Formula	Symmetry	Case	Functional	Remark	Result	experimental value
TbHg2	P6/mmm	-	r2SCAN+D4	-	density 13.19 g/cm³; energy above competing phases 9 meV/atom; states at Fermi level 0.52 per eV per atom	-
chalcopyrite CdSiAs2	I-42d	temperature: 300, mass of: Cd, mass: 24.3	Boltzmann equation in r2SCAN+rVV10, with Cd's mass set to 24.3	-	share of the lattice thermal conductivity that is tunnelling between modes at 300 K by the Boltzmann equation in r2SCAN, with one element's mass changed 0.75 %; share of the heat-carrying phonons' scattering that is by four-phonon collisions at 300 K by the Boltzmann equation in r2SCAN, with one element's mass changed 15.7 %; free path beyond which half of the heat is carried at 300 K by the Boltzmann equation in r2SCAN, with one element's mass changed 188.8 nm; lattice thermal conductivity along a at 300 K by the Boltzmann equation in r2SCAN, with one element's mass changed 16.29 W/(m K); lattice thermal conductivity along b at 300 K by the Boltzmann equation in r2SCAN, with one element's mass changed 16.29 W/(m K); lattice thermal conductivity along c at 300 K by the Boltzmann equation in r2SCAN, with one element's mass changed 13.77 W/(m K)	-
Hf₂ZnN	Cmcm, No. 63	-	the bands' velocities (r2SCAN, with PBEsol's spin-orbit correction)	-	plasma energy in r2SCAN, with any correction for spin-orbit coupling 3.37 eV	-
SiSeS	P2₁/c, No. 14	-	optB86b-vdW	-	magnetic moment 0.00 μB per atom	-
HfVO4	P2/c	temperature: 300	r2SCAN+U	without scattering by spins	lattice thermal conductivity in its best direction at 300 K by the Boltzmann equation in r2SCAN+U 9.98 W/(m K); mean lattice thermal conductivity with one isotope of each element at 300 K by the Boltzmann equation in r2SCAN+U 8.61 W/(m K); lattice thermal conductivity along a at 300 K by the Boltzmann equation in r2SCAN+U 9.56 W/(m K); lattice thermal conductivity along b at 300 K by the Boltzmann equation in r2SCAN+U 6.38 W/(m K); lattice thermal conductivity along c at 300 K by the Boltzmann equation in r2SCAN+U 9.78 W/(m K)	-
RbGe3As3	Pnma	-	AMSET without the carriers' screening of phonons (r2SCAN's bands fitted to HSE06's, with spin-orbit coupling)	-	share of polar phonons in the pure crystal's scattering of holes at 600 K 79 %; ratio of the best axis's peak power factor with holes at 600 K by AMSET to the worst axis's at that doping 9.5; peak power factor with holes at 600 K by AMSET along the best axis 16.5 μW/(cm K²); conductivity with 10¹⁹ holes per cm³ at 600 K by AMSET 7 S/cm; mobility with 10¹⁹ holes per cm³ at 600 K by AMSET 4 cm²/(V s)	-
Ca₄PBr₅	C2/m, No. 12	-	r2SCAN	-	bulk modulus 23 GPa	-
AlB2-type CrB₂	P6/mmm, No. 191	-	r2SCAN	-	volume 7.8 Å³ per atom	volume = 7.82 Å³/atom (diffraction)
SrSeO₄	I4₁/a, No. 88	-	r2SCAN	-	shear modulus 35 GPa; Young's modulus 92 GPa	-
1T-HfS2	P-3m1	-	HSE06+D3	-	formation energy -1.77 eV per atom	-
SrNi₂(PO₄)₂	P1̄, No. 2	-	HSE06	-	highest vibration at Γ, without the longitudinal shift, in HSE06 1167 cm⁻¹; scattering efficiency of the strongest Raman line above 50 cm⁻¹ in HSE06 32.8 10⁻⁹ per cm and steradian; scattering efficiency of all the Raman lines above 50 cm⁻¹, longitudinal ones aside, in HSE06 150.7 10⁻⁹ per cm and steradian; share of the strongest Raman line in the spectrum's area, in HSE06 22 %; frequency of the strongest Raman line in HSE06 970 cm⁻¹	-
cotunnite TiO₂	-	-	r2SCAN	-	volume 8.5 Å³ per atom	TiO2 (P42/mnm): volume = 10.40 Å³/atom (diffraction)
HfTi₂N₃	P3̄m1, No. 164	(011̄3) surface plane	r2SCAN	-	surface energy 1.88 J/m²	-
Mg₂InPN₄	Pmn2₁, No. 31	(110) surface plane	r2SCAN	-	surface energy 1.55 J/m²	-
KSnO₂	P1̄, No. 2	-	HSE06	-	calculated band gap 3.62 eV	-
Zr4Cu3	I4/mmm	(001) surface	r2SCAN	-	surface energy 1.81 J/m²	-